Calculated properties

When MgNi2O3(O2) (Cmcm) is calculated with r2SCAN, the theoretical bandgap is 0.00 eV.

We ran r2SCAN on CoTeSe (Pca21) and found that its max. atomic moment is 1.13 μB, its saturation magnetisation μ_0M_s is 0.20 T, its magnitude of the spin polarization at the Fermi level is 93 % and its magnetic energy difference ΔE = E_other − E_FM (lowest-energy other order) is 92 meV per magnetic atom.

We ran r2SCAN on the (321) facet of Zn3Si5C2N6 (I-43m) (remark: may be polar) and found that its surface energy γ is 2.88 J/m^2.

When Mg2HfSe4 (P4122) is calculated with r2SCAN+rVV10, the heat of formation is -1.46 eV atom⁻¹.

When B2SO6 (R32) is calculated with r2SCAN+rVV10, the heat of formation is -1.92 eV atom⁻¹.

We ran r2SCANh on Zn16PbGe8Si7As32 (P-4) and found that its magnetic moment is 0.00 μB per atom.

We ran r2SCAN+rVV10 on HgBe3Te4 (P-43m) and found that its bulk modulus B is 56 GPa.

We ran r2SCAN on the (100) surface of ZrNbGaGe3 (C2) and found that its E_vac − E_F is 4.17 eV.

When alpha-sodium ferrite is calculated with PBE0, the max. atomic moment is 4.06 μB and the saturation magnetisation μ_0M_s is 1.38 T. In experiments on it, the saturation moment per atom is 1.25 μB (in a saturating field, pulsed-field magnetization to 25 T). In experiments on NaFeO2 (β, Pna21), the ordered moment is 4.2 μB (for Fe, 290 K).

When CrSb2O6 (C2/c) is calculated with r2SCAN+U, the max. atomic moment is 2.42 μB, the saturation magnetisation μ_0M_s is 0.00 T and the magnetic energy difference ΔE = E_other − E_FM (lowest-energy other order) is -2 meV per magnetic atom.

When Ge3Mo4N3 (P63/mcm) is calculated with r2SCAN, the heat of formation is -0.12 eV atom⁻¹.

When Mg substituting for Sc in LaScS3 (Pnma) is calculated with r2SCAN, against HSE06's band edges, the donor transition level below the conduction band minimum is 2.63 eV, the acceptor transition level of the dopant relative to the valence-band maximum is 0.16 eV and the depth of the deepest CTL from the closest band edge is 0.16 eV.

We ran r2SCAN on Cs4MgIn2As4 (Pccm) and found that its magnetic moment is 0.00 μB per atom.

When the neutral Zn vacancy in Lu3Ag2Zn2 (I4/mmm) is calculated with r2SCAN, the net magnetic moment of the vacancy supercell relative to the pristine supercell is 0.00 μB.

When monoclinic Sr2CaWO6 is calculated with r2SCAN, with faces that a learned potential relaxed and DFT didn't, the 5 nm particle formation energy from slabs optimized with a machine learning potential rather than DFT is -2.919 eV atom⁻¹.

We ran r2SCAN on Ba2Y2Sc6In4O3 (I4/mmm) and found that its volume per atom is 22.7 Å3/atom.

We ran r2SCAN on β-Ca2SiO4 (P21/c) and found that its theoretical bandgap is 5.64 eV.

We ran r2SCAN on a neutral La vacancy in Cs11La13N2Se3S20 (Pm) (La-rich) and found that its formation energy E_f is 3.76 eV.

We ran r2SCAN on the (310) facet of Mg3Cu2 (P4132) (remark: on (310), next to Cu) and found that its dissociative adsorption barrier of gas-phase H2 (r2SCAN) is 0.24 eV, its ΔE‡_diss(H2*, r²SCAN) is 0.39 eV and its r2SCAN TS energy for H2 dissociation relative to the gas-phase molecule and clean surface is 0.24 eV.

When CsLa3Ir3Si10 (Cmcm) is calculated with r2SCAN, the specific surface energy of the easiest face in its most favourable termination is 0.03 J/m^2 and the WF of the most easily formed facet in its most stable termination is 1.33 eV.

We ran rev-vdW-DF2 on lead(IV) sulfide (Pa-3) and found that its density is 5.44 g/cm3 and its formation energy with respect to competing phases is 60 meV/atom.

We ran r2SCAN, against HSE06's band edges on interstitial H in Ga27AsN26 (F-43m) and found that its donor transition level below the conduction band minimum is 0.35 eV, its acceptor ionization energy is 1.83 eV, its depth of the deepest CTL from the closest band edge is 0.35 eV and its ΔE_form(H_i, q = +1) at the VBM is 0.61 eV.

We ran r2SCAN on the (0001) facet of Zr6Ta5C10O2 (P-3m1) and found that its surface energy γ is 0.11 J/m^2.

When SeS3 (P21) is calculated with r2SCAN+rVV10, the density is 2.70 g/cm3, the formation energy with respect to competing phases is 51 meV/atom and the cohesive energy E_c is 2.93 eV atom⁻¹. In the lab, SeS3 (phase not stated) shows a density of 2.44 g/cm³.

When Sc2AsTe (R-3m) is calculated with r2SCAN, the density is 5.29 g/cm3, the formation energy with respect to competing phases is 38 meV/atom, the cohesive energy E_c is 4.81 eV atom⁻¹ and the Fermi-level density of states is 0.47 per eV per atom.

We ran r2SCAN on rosiaite-type lead metaantimonate and found that its volume per atom is 14.7 Å3/atom. Measurements on PbSb2O6 (P-31m) find a volume of 14.49 Å³/atom (diffraction).

We ran r2SCAN on SrNb3O6 (P6322) and found that its density is 5.44 g/cm3, its formation energy with respect to competing phases is 16 meV/atom, its cohesive energy E_c is 6.68 eV atom⁻¹ and its Fermi-level density of states is 0.21 per eV per atom.

When Pd3Pt3GeSb2 (P-62m) is calculated with r2SCAN, the magnetic moment is 0.00 μB per atom.

We ran r2SCAN+rVV10 on RbPaF6 (Cmme) and found that its heat of formation is -3.91 eV atom⁻¹.

When the (001) facet of Cd2In2Te5 (C2) is calculated with PET-MAD, the MLIP molecular adsorption energy of H2S (MLIP-relaxed structures) is -0.77 eV.

When Sc3HfC2 (P-3m1) is calculated with r2SCAN (remark: the magnetic order is undecided), the max. atomic moment is 0.53 μB, the saturation magnetisation μ_0M_s is 0.11 T, the magnitude of the spin polarization at the Fermi level is 3 % and the magnetic energy difference ΔE = E_other − E_FM (lowest-energy other order) is 0.0 meV per magnetic atom.

We ran r2SCAN+rVV10 on As6O4Se5 (Pmn21) and found that its magnetic moment is 0.00 μB per atom.